Computed values

Compound	Space group	Case	Functional	Remark	Result	measured
tetragonal SrNiSi	P4/nmm, No. 129	neutral native Ni interstitial, calculated in a cell of 24 atoms	DFT-PBEsol	-	electronic density of states near the Fermi level (within about 0.4 eV) 0.641 states/eV per atom	-
tetragonal ScZr$_{2}$Fe	P4mm, No. 99	neutral Zr antisite on the Sc site, calculated in a cell of 32 atoms	DFT-HSE06	-	electronic density of states near the Fermi level (within about 0.4 eV) 0.585 states/eV per atom	-
Zr4PtAg	P4/mmm	-	r²SCAN+SOC	-	electronic density of states near the Fermi level (within about 0.2 eV) 0.514 states/eV per atom	-
tetragonal MgSc$_{5}$Ir$_{4}$	P4/mmm, No. 123	(110) facet, t$_{film}$ = 4.4 Å	DFT-r2SCAN	-	E$_{surf}$ 1.54 J/m^2	-
Ca2Zn3GaGe4	C222	-	DFT-PBEsol	doubtful: it relaxed to a cell whose proportions differ from the given one's by over 8%	electronic density of states near the Fermi level (within about 0.4 eV) 0.238 states/eV per atom	-
FeCr2Se4	C2/m	(010) surface, 9.0 Å film	DFT-r2SCAN	-	maximum atom-resolved spin moment 3.414 μB	-
tetragonal Sc$_{2}$TaNbGe$_{2}$	P$\bar{4}$m2, No. 115	(001) facet, t$_{film}$ = 14.7 Å	r²SCAN+SOC	-	electronic density of states near the Fermi level (within about 0.2 eV) 0.830 states/eV per atom	-
tetragonal Mg$_{2}$SeTe	I$\bar{4}$2d, No. 122	(110) facet, t$_{film}$ = 4.4 Å	MS-B86bl	-	E$_{vac}$ − E$_{VBM}$ 6.17 eV	-
tetragonal SrLaAs$_{2}$O$_{8}$	I$\bar{4}$, No. 82	Si incorporated on the As sublattice (site 1 of 2), substituted fraction x = 1/4	DFT-PBEsol	-	electronic density of states near the Fermi level (within about 0.4 eV) 0.740 states/eV per atom	-
RuIr$_{2}$Co$_{2}$	-	(0001) film, approximately 10 Å thick, indexed in the ordered unit cell, with Cu on the outermost Ir sites	DFT-PBEsol	doubtful	magnetization M 0.46 Bohr magnetons per atom	-
rhombohedral Ta$_{4}$GaTeSe$_{3}$S$_{4}$	R3m, No. 160	-	DFT-r2SCAN	-	average volume per atom 22.1 Å3/atom	-
rhombohedral Co$_{3}$Al$_{4}$	R$\bar{3}$m, No. 166	(10$\bar{1}$1) facet, t$_{film}$ = 10.2 Å	DFT-PBEsol	-	magnetization M 0.11 Bohr magnetons per atom	-
trigonal InAl$_{3}$N$_{2}$P$_{2}$	P3m1, No. 156	Ga incorporated on the Al sublattice (site 2 of 3), substituted fraction x = 1/12	DFT (LDA)	doubtful: it includes the strain energy of another functional's geometry	substitutional energy 1.10 eV	-
cubic Ba$_{2}$PoMnO$_{6}$	Fm$\bar{3}$m, No. 225	-	DFT-PBEsol	not the ground state	maximum atom-resolved spin moment 2.567 μB	-
Ir3NiB3	R-3	neutral Ni-on-Ir antisite, 28-atom cell, from the pure elements	DFT-PBEsol	-	defect formation energy -0.01 eV	-
hexagonal barium disilicide	P6/mmm, No. 191	-	DFT-r2SCAN	-	length of lattice vector a 4.111 angstrom; c lattice constant 5.127 angstrom	a = 4.39, c = 4.83 Å (diffraction)